Formula, Symmetry, Case, Method, Remark, ω_max(Γ) [cm-1], experiment
K2SiF6, Fm-3m, "under biaxial strain of +1% in the (111) plane, other dimensions fixed", LDA, without LO-TO splitting, 745, "unstrained K2SiF6 (Fm-3m): highest zone-centre phonon 740 cm⁻¹ (powder, infrared absorption in Nujol mull)"
SnBaO2, P4mm, in the PbSnO2 lattice, rVV10, without LO-TO splitting, 435, -
TaAs, I4_1md, -, GGA-PBE, without LO-TO splitting, 251, "highest zone-centre phonon 261 cm⁻¹ (at room temperature, by polarised Raman scattering, on a single crystal)"
rutile-type ZrO2, -, -, GGA-PBE, without LO-TO splitting, 749, "ZrO2 (monoclinic, P21/c): highest zone-centre phonon 757 cm⁻¹ (highest Raman-active mode, Raman spectroscopy)"